First-principles data

1. InAl2As3 (space group P3m1): PBE+D3(BJ) calculated width of the largest electronic gap close to E$_F$ 1.020 eV, calculated E$_{LUMO}$ − E$_{HOMO}$ 1.020 eV
2. orthorhombic CaPtGa (010) (space group Pnma), 8.8 Å thin film: DFT (r2SCAN) workfunction 3.56 eV
3. wurtzite AlN (space group P6$_3$mc), V$_{Al}^{0}$ center, supercell size: 36 atoms: DFT (PBEsol) largest atomic spin magnetic moment 0.414 μ_B
4. wurtzite InAs (space group P63mc): DFT (PBE) ΔE$_f$ -0.24 eV per atom; vs measured: InAs (F-43m): formation enthalpy -58.6 kJ/mol (298 K)
5. trigonal GaAlN$_2$ (space group P3m1), Mg$_{Al}$ center, 1/9 substitution: PW91 (remark: doubtful: the moment doesn't fit the electron count, so bands are partly filled on this k-mesh) total magnetization of the cell 0.569 μ_B, largest atomic spin magnetic moment 0.023 μ_B
6. hexagonal Ba$_3$ZrRu$_2$O$_9$ (space group P6$_3$/mmc): DFT (PBEsol) unit-cell edge length a 5.759 Å, length of lattice vector c 14.24 Å; vs measured: a = 5.783, c = 14.251 Å (diffraction)
7. tetragonal Cu$_2$CdTiS$_4$ (space group I$\bar{4}$2m): HSE06+D3(BJ) calculated min. direct gap 1.933 eV
8. orthorhombic Ga$_2$AlAs$_2$Sb (space group Imm2), V$_{Al}^{0}$ center, 30-atom supercell, elemental reference states: DFT (PBEsol) formation energy 2.21 eV
9. orthorhombic SnSi$_2$C$_3$ (space group Imm2), N$_{C}$ center (4-fold site), 1/15 substitution: SevenNet-l3i5+D3(BJ) (machine-learned potential) ΔE$_{sub}$ -1.85 eV
10. orthorhombic MgCdZnHgTe$_4$ (space group Aem2): PET-MAD-S 1.6 (machine-learned potential) ΔE$_f$ -0.62 eV per atom
11. galena (PbS), (110) facet, 4.2 Å thin film: DFT (r2SCAN) electron affinity (EA) 2.95 eV; vs measured: PbS (Fm-3m): electron affinity 4.6 eV (300 K)
12. trigonal Mg$_3$Zn$_5$O$_8$ (space group P3m1), Ag$_{Zn}$ center (site 5 of 5), 1/15 substitution: DFT (PBEsol) calculated width of the largest electronic gap close to E$_F$ 0.973 eV, calculated E$_{LUMO}$ − E$_{HOMO}$ 0.000 eV